Ta2LuYO8 in P2, No. 3 by DFT-PBEsol -> electron effective mass m* 1.75 m₀
SiC in I-4m2, No. 119, biaxially strained by +2% in the (001) plane by Tersoff (force field) -> E(ε) − E(0) 7.670 meV atom⁻¹, direction-averaged in-plane stress σ_ip (positive for tension) 5.684 GPa
AuAgB4C4 in P2/m, No. 10 by DFT-PBE -> ΔE_f 0.26 eV/atom
ordered Cd0.25Zn0.75S in Pm, No. 6, biaxially strained by -2.4% in the (100) plane by WC -> calculated lowest direct bandgap 1.604 eV [lab value: Cd0.25Zn0.75S (alloy, P63mc): band gap 3.2 eV (film, optical absorption)]
ordered CdS0.5Se0.5 in R3m, No. 160 by PET-OMAD-S (machine-learned potential) -> ΔE_f -0.59 eV/atom
β-SnS in Cmcm, No. 63 by LDA (VWN) -> calculated lowest direct bandgap 0.654 eV [lab value: SnS (orthorhombic, Pnma): smallest direct gap 1.3 eV]
AlFe2Mo in I4/mmm, No. 139, biaxially strained by +1.5% in the (001) plane by EAM (force field) -> volume 13.8 Å^3/atom
wurtzite AlN in P63mc, +3% uniaxial strain along [11-20], other dimensions held by DFT-r2SCAN -> calculated lowest direct bandgap 4.578 eV [lab value: unstrained AlN (adamantine, P63mc): band gap 6.2 eV (300 K)]